1. CoNiCu [P3m1]: DFT-PBE atomic volume 11 A^3/atom
2. TaWMo₂S₅Se₃ [Pm]: GFN1-xTB (tight binding) atomic volume 18 A^3/atom
3. CdZnO2 [P3m1]: MACE-MPA-0+D3(BJ) (machine-learned potential) atomic volume 14 A^3/atom
4. Na3SbO4 [P2/c]: DFT-PBE atomic volume 13 A^3/atom [lab value: volume = 12.21 Å³/atom (diffraction)]
5. indium antimonide: DFT (r2SCAN) atomic volume 35 A^3/atom [lab value: volume = 34.12 Å³/atom (diffraction)]
6. InGa₂Al₂PAs₄ [Cm]: GFN1-xTB (tight binding) atomic volume 23 A^3/atom
7. BiSbSe₃ [R3m]: rev-vdW-DF2 atomic volume 28 A^3/atom
8. MgAl₂N₂ [R3̄m]: PET-OMat-S (machine-learned potential) atomic volume 11 A^3/atom